First-principles data

## CoCrS2I2, sheet, on the lattice of CoCrS2Br2
PBEsol+U results
density of states within about 0.2 eV of the Fermi level: 0.273 states/eV per atom
spin polarisation near the Fermi level: 68.54 %
largest spin moment on one atom: 3.089 μB

## GePbCSn (No. 25)
LDA results
density of states within about 0.2 eV of the Fermi level: 0.380 states/eV per atom
mean Fermi velocity: 5.983 10⁵ m/s

## PtCu (Amm2)
WC results
density of states within about 0.2 eV of the Fermi level: 0.827 states/eV per atom
mean Fermi velocity: 4.513 10⁵ m/s

## Au3Cu3Sn2 (No. 187)
PBE results
density of states within about 0.2 eV of the Fermi level: 0.282 states/eV per atom

## HfNb3N4 (No. 25)
PBEsol results
density of states within about 0.2 eV of the Fermi level: 0.354 states/eV per atom

## GeWSe4 (No. 10), on the lattice of SnWSe4
rev-vdW-DF2 results
density of states within about 0.2 eV of the Fermi level: 0.416 states/eV per atom

## PtNiAl3 (No. 156)
PBEsol results
density of states within about 0.2 eV of the Fermi level: 0.213 states/eV per atom

## PtPd3Ge2Si2 (No. 6), +2.25% shear strain between [010] and [001]
revTPSS results
density of states within about 0.2 eV of the Fermi level: 0.250 states/eV per atom

## NbSnS4, two-dimensional structure
r2SCAN+SOC results
density of states within about 0.2 eV of the Fermi level: 0.392 states/eV per atom

## D022 TaNi3 (No. 139)
PBEsol results
density of states within about 0.2 eV of the Fermi level: 0.370 states/eV per atom
mean Fermi velocity: 4.415 10⁵ m/s
Drude plasma energy (mean over directions): 4.296 eV
Drude plasma energy (in the basal plane): 4.529 eV
Drude plasma energy (along c): 3.789 eV
resistivity times mean free path, ρλ (mean over directions): 13.21 10⁻¹⁶ Ω m²

## MnCrGa2 (No. 225), +2.25% shear strain between [110] and [001]
PBE results
density of states within about 0.2 eV of the Fermi level: 0.542 states/eV per atom
mean Fermi velocity: 3.746 10⁵ m/s
spin polarisation near the Fermi level: -52.90 %
largest spin moment on one atom: 2.625 μB

## Nb
PBE results
density of states within about 0.2 eV of the Fermi level: 1.564 states/eV per atom
mean Fermi velocity: 5.450 10⁵ m/s
Drude plasma energy (mean over directions): 9.060 eV
resistivity times mean free path, ρλ (mean over directions): 3.972 10⁻¹⁶ Ω m²
experiment: plasma energy = 7.91 eV (from infrared Drude fit, optical), product of resistivity and mean free path = 3.72 10⁻¹⁶ Ω m² (the material constant of Mayadas et al.)

## ZrTi2N3 (No. 71), -3% biaxial strain in the (001) plane
r2SCAN results
density of states within about 0.2 eV of the Fermi level: 0.399 states/eV per atom
energy relative to the unstrained cell: 36.17 meV/atom
mean in-plane stress, positive in tension: -19.01 GPa

## B2 TiAu (No. 221)
PBE results
density of states within about 0.2 eV of the Fermi level: 1.174 states/eV per atom
spin polarisation near the Fermi level: 28.84 %
largest spin moment on one atom: 1.110 μB
experiment: TiAu (orthorhombic Pmma): ordered moment = 0.15 μB (for Ti, neutron diffraction)

## TiPtSiGe (No. 26), +4.5% biaxial strain in the (001) plane, other dimensions held
PBE results
density of states within about 0.2 eV of the Fermi level: 0.626 states/eV per atom
energy relative to the unstrained cell: 49.72 meV/atom
mean in-plane stress, positive in tension: 9.989 GPa

## TaVN2 (No. 25)
PBEsol results
remark: doubtful
density of states within about 0.2 eV of the Fermi level: 0.098 states/eV per atom